Computed values

KAsSe2 [#9] by PBE -> calculated energy band gap 1.6 eV
KAl3(SO4)2(OH)6 [R-3m] by PET-MAD, Reuss's bound at 300 K, on a structure that the potential relaxed and DFT didn't -> K0 49 GPa
alpha-manganese molybdate by rVV10 -> volume 14 A^3/atom; vs measured: volume = 14.23 Å³/atom (diffraction)
Mg2GeSe4 [Pnma], on the r2SCAN structure by G₀W₀@HSE06 -> calculated energy band gap 3.2 eV; vs measured: band gap = 2.02 eV (orthorhombic, single crystal)
B2 HfRu [Pm-3m] by r2SCAN -> formation enthalpy -0.9 eV per atom; vs measured: formation enthalpy = -184 kJ/mol (by calorimetry)
lutetia [#206] by rev-vdW-DF2 -> calculated direct band gap 3.58 eV; vs measured: band gap = 5.5 eV
c-Zr3N4 [I-43d], on the r2SCAN structure by PBEsol with its own U and V -> calculated energy band gap 1.2 eV; vs measured: band gap = 1.6 eV (cubic (c-Zr3N4))
spinel cadmium indate by SCAN -> formation enthalpy -1.7 eV per atom
BiVO2(SeO3)2 [P21/c] by HSE06+D3 -> calculated direct band gap 3.85 eV
HgSb4S8 [C2/c] by PBE+D3 -> static relative permittivity 92; vs measured: static permittivity = 27 (livingstonite, single crystal, in the basal plane, 295 K, at microwave frequency, natural crystal, microwave dielectric spectroscopy)
Ti3AlC2 [P63/mmc] by OFR2 -> vL 9.01 km s⁻¹, speed of sound (shear) 5.62 km s⁻¹, TD 792 K; vs measured: longitudinal speed of sound = 8880 m/s (312 MAX phase), transverse speed of sound = 5.44 km/s (polycrystal, ultrasonic pulse-echo), Debye temperature = 758 K (312 MAX phase, from elastic constants)
MnCoNiLi3O6 [#5] by revPBE+D3 (remark: the highest polar mode's) -> long-wavelength transverse optical (TO) phonon frequency 584 cm^-1
sodium borohydride [#137] by rev-vdW-DF2 (remark: in the model cell's axes, which needn't be the real crystal's) -> C11 42.0 GPa, C12 8.1 GPa, C13 11.4 GPa, C33 46.3 GPa, C44 9.3 GPa, C66 8.6 GPa
terbium indate [#185] by PBE+D3 -> lattice parameter a 6.335 angstrom, lattice parameter c 12.324 angstrom; vs measured: a = 6.319, c = 12.295 Å (hexagonal YMnO3 type)
V2C [Pbcn] by rVV10 -> formation enthalpy -0.4 eV per atom; vs measured: V2C (phase not stated): formation enthalpy = -147.5 kJ/mol (298 K)
Bi12SiO20 [I23] by PBE0 -> K0 59 GPa; vs measured: bulk modulus = 63 GPa (powder, synchrotron X-ray diffraction under pressure)
MgB4 [Pnma] by PBEsol -> formation enthalpy -0.1 eV per atom; vs measured: formation enthalpy = -73.67 kJ/mol (calorimetry)
melilite-type strontium magnesium disilicate, single point on the r2SCAN geometry by QSGW -> calculated direct band gap 9.71 eV
δ-YH2 [Fm-3m] by HSE06 -> volume 12 A^3/atom; vs measured: volume = 11.71 Å³/atom (diffraction)
SnFeRh2 [#139] by r2SCAN -> volume 15 A^3/atom
iron phosphorus trisulfide [#12] by LAK -> lattice parameter a 5.986 angstrom, length of lattice vector b 10.493 angstrom, lattice parameter c 6.907 angstrom, angle β between lattice vectors a and c 106.89 degrees; vs measured: a = 5.947, b = 10.3, c = 6.722 Å (monoclinic C2/m layered, diffraction, on the paper's own axes)
cubic perovskite potassium nickel trifluoride by MS2 -> formation enthalpy -2.4 eV per atom
AuCu3-type In3Yb by r2SCANh -> TD 219 K
Cr5Si3 [I4/mcm] by MS2 -> formation enthalpy -0.1 eV per atom; vs measured: formation enthalpy = -270 kJ/mol
thorium oxyselenide [#129] by optB86b-vdW -> lattice parameter a 4.025 angstrom, lattice parameter c 7.051 angstrom; vs measured: a = 4.04, c = 7.02 Å (PbFCl type)
chalcopyrite cadmium germanium arsenide by optB86b-vdW -> volume 26 A^3/atom
cristobalite-type boron phosphate [#82] by LDA -> high-frequency dielectric constant ε∞ 2.66; vs measured: electronic permittivity = 2.7 (tetragonal I-4, single crystal, in the basal plane, 300 K, FTIR reflectivity)
rock-salt CrN [Fm-3m] by OFR2 -> Cr spin moment 2.14 μB; vs measured: ordered moment = 2.4 μB (for Cr, in the orthorhombic phase below the Néel point, by neutron diffraction)
VNa3B6O13 [#19] by r2SCAN+rVV10 -> volume 10 A^3/atom; vs measured: volume = 10.77 Å³/atom (273 K, diffraction)
D024 Ni3Ti by r2SCAN+D3 -> lattice parameter a 5.024 angstrom, lattice parameter c 8.191 angstrom; vs measured: a = 5.101, c = 8.307 Å (D0_24)
orthorhombic barium iodide by rev-vdW-DF2 -> formation enthalpy -1.9 eV per atom; vs measured: formation enthalpy = -602 kJ/mol (298 K)
HoMnO3 [P63cm] by r2SCAN+D3 -> K0 177 GPa